Computed values

Compound; Symmetry; System; measured; Theory; Remark; Result
rock-salt SrTe (110); Fm-3m, No. 225; 11.9 Å film; SrTe (Fm-3m): electron affinity 2.4 eV (temperature dependence of conductivity and thermionic emission); SCAN; -; CBM depth below vacuum 2.4 eV
B11 TiCu (100); -; 6.2 Å film; -; PW91; -; computed energy gap 0.0 eV
stranskiite (CuZn2As2O8); -; (001) surface, 12.6 Å film; -; PBEsol0; -; computed energy gap 4.6 eV
HfZr3O8; I-42m, No. 121; neutral hydrogen interstitial, 24-atom cell, from the pure elements; -; LDA; doubtful: it includes the strain energy of another functional's geometry; formation energy E_f 2.1 eV
AlBN2 (11-20); R3m, No. 160; 8.6 Å film; -; GGA-PBEsol; -; CBM depth below vacuum 2.7 eV
SrGa4; I4/mmm, No. 139; -; -; optB88-vdW; -; N(E) within ~0.4 eV of E_F 0.238 states/eV per atom
Ba2ZrTiO6; Fm-3m, No. 225; -; -; GGA-PBEsol; -; energy of mixing ΔE_mix (reference states: BaTiO3 and BaZrO3, both in space group Pm-3m) -3.712 meV/atom
tetragonal WSi2; I4/mmm, No. 139; neutral tungsten vacancy, 27-atom cell; -; GGA-PBE; -; N(E) within ~0.4 eV of E_F 0.174 states/eV per atom
lautite (CuAsS); Pnma, No. 62; neutral native arsenic interstitial, 24-atom cell; -; r²SCAN; -; largest displacement of a host atom 0.783 angstrom
LiCoAs; P4/nmm; Ga substituting for Li, 25% Ga; -; GGA-PBEsol; -; "a-axis length 3.790 angstrom; cell parameter along the c axis 5.817 angstrom; mean dopant–neighbour distance over the 9 closest atoms 2.652 angstrom; volume change per atom 1.067 %"
InN; -; -; band gap 0.7 eV (photoluminescence); HSEsol; -; computed lowest direct band-gap energy E_dir 0.690 eV
La2Ni4Zn3Ge3; P6/mmm, No. 191; -; -; PET-OMat-S (machine-learned potential); -; "G_VRH 43.20 GPa; Young's modulus E in the Hill approximation 112.5 GPa; C11 145.6 GPa; C12 59.86 GPa; C13 71.53 GPa; C33 159.6 GPa"
CrB-type CaSi; Cmcm; (001) surface, 11.7 Å film; -; GGA-PBE; -; workfunction 3.3 eV
W2MoS3Se3; -; two-dimensional crystal; -; GGA-PBE; doubtful; ionisation energy 5.3 eV
BiAs3Sb4Se6Te6; Pm, No. 6; -; -; r2SCAN+rVV10; doubtful: it includes the strain energy of another functional's geometry; energy of mixing ΔE_mix (reference states: Bi2Sb2Se3Te3 and As2Sb2Se3Te3, both in space group Cm) 14.97 meV/atom
MgSiP2 (010); Pna21, No. 33; 12.1 Å film; -; GGA-PBE; -; CBM depth below vacuum 3.9 eV
AlBNP; P3m1, No. 156; neutral hydrogen interstitial, 36-atom cell; -; PBE+D3; doubtful; computed largest spacing between adjacent energy levels near the Fermi level 0.771 eV
alpha-PbO2-type SnO2; -; -; SnO2 (Pbcn): band gap 3.74 eV (film, optical transmission); HSE06@PBE; -; computed energy gap 3.1 eV
CaF2-type CoSi2 (111); -; 18.4 Å film; -; AM05; doubtful: it includes the strain energy of another functional's geometry; surface energy γ 1.8 J m-2
Ni3In; Pm-3m; (111) surface, 6.5 Å film; -; RPBE; doubtful: it includes the strain energy of another functional's geometry; surface energy γ 1.3 J m-2
Sc2InAlN4; P3m1; -; -; PET-OMAD-S+D3(BJ) (machine-learned potential); -; lowest zone-centre optic mode frequency (negative when imaginary) 75.95 cm-1
Pt3ZnNi2; C2/m, No. 12; -; -; MACE-MPA-0 (machine-learned potential); -; "G_VRH 73.63 GPa; Young's modulus E in the Hill approximation 196.9 GPa; ω_max(Γ) of the simulation cell 205.6 cm-1; energy of mixing ΔE_mix (reference states: PtZn and PtNi, both in space group P4/mmm) 9.233 meV/atom; Poisson's ratio (Voigt–Reuss–Hill average) 0.337; isotropic aggregate V_P 4.403 km/s"
CdHg3Se4; P-42m, No. 111; neutral mercury vacancy (site 2 of 2), under -0.5% of biaxial strain in the (001) plane, 32-atom cell; -; GGA-PBEsol; -; "average outward relaxation of the first-neighbor shell around the defect -0.275 angstrom; largest displacement of a host atom 0.276 angstrom"
KZnBi; P4/nmm, No. 129; gallium incorporated on the zinc sublattice, 25% Ga; -; r²SCAN; -; "a-axis length 4.873 angstrom; cell parameter along the c axis 7.955 angstrom; mean dopant–neighbour distance over the 4 closest atoms 2.907 angstrom; volume change per atom 2.560 %"
La6YLuO12; R-3, No. 148; -; -; PBEsol0; doubtful: it includes the strain energy of another functional's geometry; energy of mixing ΔE_mix (reference states: La3YO6 and La3LuO6, both in space group R-3) 5.691 meV/atom
BiSbSeTe2; -; neutral tellurium vacancy (next to 2 Bi and 1 Sb) in a sheet, 20-atom cell, from the pure elements; -; GGA-PBEsol; -; formation energy E_f 1.3 eV
Ni2SSe; P-6m2; (11-20) surface, 5.3 Å film; -; GGA-PBEsol; -; N(E) within ~0.2 eV of E_F 0.753 states/eV per atom
hexagonal CdTe (10-10); -; 15.9 Å film; CdTe (P63mc): band gap 1.47 eV (film, UV-Vis absorption); GLLB-SC; -; computed energy gap 2.1 eV
Ti2CSe2; I4/mmm; -; -; r2SCAN+rVV10; -; computed energy gap 0.0 eV
AlB2-type ScB2 (11-20); P6/mmm, No. 191; 4.7 Å film; work function 5 eV (single crystal, (11-20) face, synchrotron X-ray photoemission); GGA-PBEsol; -; workfunction 4.0 eV
InAl3P4; I-42m, No. 121; neutral indium antisite on the aluminum site (site 1 of 2), 32-atom cell, from the pure elements; -; RPBE; doubtful: it includes the strain energy of another functional's geometry; formation energy E_f 1.2 eV
WMoPt2; Pmm2, No. 25; gold incorporated on the platinum sublattice (site 1 of 2), 25% Au; -; AM05; -; N(E) within ~0.4 eV of E_F 0.660 states/eV per atom